DFT results

With DFT-HSE06, we obtain for the (110) surface of Al5O6(BO3) (space group Cmc21) (ending in B over O, from the bulk band edges) an E_vac − E_CBM of 2.42 eV.
In experiments on PtTe2 (layered 1T, P-3m1), the band gap is 0.5 eV (monolayer, scanning tunneling spectroscopy). With r²SCAN+rVV10, we obtain for trigonal PtTe2 (platinum ditelluride) (space group P-3m1) a computed energy band gap of 0.00 eV.
Calculations on an O self-interstitial in rhombohedral K2Zr(BO3)2 (space group R-3m) (optimal growth conditions for forming the defect) with r²SCAN with HSE06 band edges yield an energy of defect formation with the Fermi level at the gap centre of 2.25 eV.
With r²SCAN with HSE06 band edges, we obtain for F at the O position in weberite-type Y3TaO7 (space group C2221) (Wyckoff 8c, x = 0.18, y = 0.37, z = 0.54, in the chemical potential limit that most favors the defect) an energy of defect formation with the Fermi level at the gap centre of -0.70 eV.
With r²SCAN+rVV10, we obtain for C9H6N3O7Tb (space group P-1) a cell volume per atom of 10.1 Å³ per atom.
Calculations on rhombohedral Ti2Ru3As2 (01-12) (space group R3m) (outermost layer half a plane of Ru, subsurface 2 Ti, from the bulk band edges) with DFT-HSE06 yield a VBM depth below vacuum of 3.79 eV.
With r²SCAN+rVV10 with HSE06 band edges, we obtain for F at the S position in monoclinic AsS2 (space group P21) (at (0.32, 0.51, 0.44), Wyckoff 2a) (remark: further charges may be stable) a 0–0 transition energy for hole capture starting from charge state -1 of 1.25 eV, an E_rel (h⁺ capture at q = -1) of 0.77 eV, a vertical emission energy for radiative hole capture by the -1 state of 0.48 eV and an emission bandwidth at 300 K for hole capture by a center of charge -1 of 0.47 eV.
With DFT-r2SCAN, we obtain for rhombohedral Ca2Ti7O16 (2-1-13) (space group R-3) (outermost layer 5 O, subsurface 3 O) a γ_surf of 0.71 J/m².
Calculations on a self-trapped hole polaron in cubic ordered GaSb0.75As0.25 (space group P-43m) with r²SCAN+rVV10 (remark: no self-trapped carrier was found) yield a stabilisation energy of the self-trapped state of 0.00 eV.
With r²SCAN with HSE06 band edges, we obtain for Zr at the Y position in perovskite YGaO3 (remark: further charges may be stable) an unpaired-electron count n_unp at a net charge of +1 of 0.00 and an unpaired-electron count n_unp at a net charge of 0 of 1.
With DFT-r2SCAN, we obtain for a neutral missing O atom (on the site with bonds of Hf 2.12, Zr 2.15, Hf 2.24, Zr 2.26 Å) in ordered ferroelectric Hf0.5Zr0.5O2 (neutral charge state) (remark: this method missed its lab check) an energy of formation taking half the total energy of an isolated O2 molecule as the reference of 6.41 eV.
Calculations on Li at the Mg position in orthorhombic MgPdPt2O6 (space group Cmmm) (chemical potentials set by the host's decomposition products) with r²SCAN with HSE06 band edges yield an energy of defect formation with the Fermi level at the gap centre of 0.69 eV.
Calculations on F on Se's site in Cu2MgSiSe3S (space group Cm) (site 4b at 0.12 0.23 0.74) with DFT-HSE06 yield a (1+/1-) charge transition level above the VBM of 1.51 eV and a (1+/1-) charge transition level below the CBM of 0.71 eV.
With DFT-HSE06, we obtain for a defect pair of Al on a lattice site and P on a lattice site in cubic diamond (carbon) a pairing energy for (Al_C-P_C)[2+] formed from Al_C[1+] + P_C[1+] (energy released on pairing) of -0.77 eV, a pairing energy for (Al_C-P_C)[1+] formed from Al_C[0] + P_C[1+] (energy released on pairing) of -0.83 eV, a pairing energy for (Al_C-P_C)[0] formed from Al_C[1-] + P_C[1+] (energy released on pairing) of -0.60 eV and a pairing energy for (Al_C-P_C)[2-] formed from Al_C[1-] + P_C[0] + e⁻ (energy released on pairing) of -1.05 eV.
With r²SCAN with HSE06 band edges, we obtain for tetragonal CaB2C2 (space group I4/mcm) a p-type doping limit above the VBM of -0.20 eV and a depth of the n-type pinning level below EC of -1.95 eV.
With DFT-HSE06, we obtain for Zn on Li's site in LiMg2RuH7 (space group P63/mmc) a (1+/1-) charge transition level above the VBM of 3.75 eV and a (1+/1-) charge transition level below the CBM of 0.80 eV.
With r²SCAN+U+rVV10, we obtain for monoclinic CdVI4 (space group C2/m) a monolayer EA of 3.80 eV, a layer thickness z_max − z_min from atomic coordinates of 3.37 Å, a relaxation strain of the exfoliated layer of 0.0 %, a repeat distance per layer in the bulk of 6.81 Å and a min. interlayer contact length of 4.17 Å.
Calculations on tetragonal BeGeSb2 (101) (space group I-42d) (outermost layer half a plane of Sb, subsurface Be, from the bulk band edges) with r²SCAN+rVV10 yield an E_vac − E_CBM of 4.16 eV.
With DFT-r2SCAN, we obtain for a random mixed crystal of NbxMn1−xB2 (x = 0.75) (space group P6/mmm) an average sphere-integrated spin moment magnitude per Mn atom of 3.48 μB.
With r²SCAN with HSE06 band edges, we obtain for interstitial H in monoclinic InTa(PO4)2(SO4) (space group Cc) a (1+/0) charge transition level above the VBM of 3.69 eV and a donor ionization energy (1+/0) of 1.35 eV.
Calculations on monoclinic CaTiGeO5 (100) (space group C2/c) (outermost layer O, subsurface O and CaTiGeO) with DFT-r2SCAN yield a surface relaxation Δz of the outer O atoms (relative to the slab center, outward positive) of -0.15 Å.
With DFT-r2SCAN, we obtain for the (001) surface of TaMoC (space group P4/nmm) (ending in TaC over Mo) a surface relaxation Δz of the outer Ta atoms (relative to the slab center, outward positive) of -0.16 Å and a surface relaxation Δz of the outer C atoms (relative to the slab center, outward positive) of 0.08 Å.
Calculations on Ge on In's site in zinc-blende InAs (space group F-43m) (in the growth that favours it most) with r²SCAN+rVV10 with HSE06 band edges yield a defect formation energy at the valence band maximum (q = +1) of -0.14 eV and a defect formation energy at the valence band maximum (q = 0) of 0.29 eV.
Calculations on F at the O position in ilmenite zinc tin trioxide (optimal growth conditions for forming the defect) with r²SCAN with HSE06 band edges yield an energy of defect formation with the Fermi level at the gap centre of -1.04 eV.